Calculated properties

[MACE-MPA-0 (machine-learned potential)] tetragonal ScNbGa2 [P4/mmm]: volume = 17.5 Å3/atom
[LDA] Ga3P2As [Imm2]: volume = 20.8 Å3/atom
[WC] MgSnN2 [P-6m2]: volume = 13.4 Å3/atom
[PBE] rhombohedral La2IrAgSb2 [R3m]: volume = 28.0 Å3/atom
[PBE+D3(BJ)] monoclinic ordered Mg0.5Cd0.25Hg0.25I2 [Pm]: volume = 39.8 Å3/atom
[PBE] monoclinic AlGa5PAs2Sb3 [Pm]: volume = 26.3 Å3/atom
[PBEsol] rhombohedral TiNiSi4 [R-3m]: volume = 14.4 Å3/atom
[PBE] monoclinic CdSnSi2O7 [C2]: volume = 12.4 Å3/atom
[PET-OMat-S (machine-learned potential)] NaLiTiCoO4 [Cm]: volume = 10.3 Å3/atom
[PBE+D3(BJ)] NaBaP [P-62m]: volume = 27.6 Å3/atom; vs expt.: volume 28.37 Å³/atom (diffraction)
[PBE] rhombohedral Bi3SbSn4O14 [R-3m]: volume = 14.0 Å3/atom
[SevenNet-0 (machine-learned potential)] hexagonal Hf4Zr3Al [P-6m2]: volume = 22.0 Å3/atom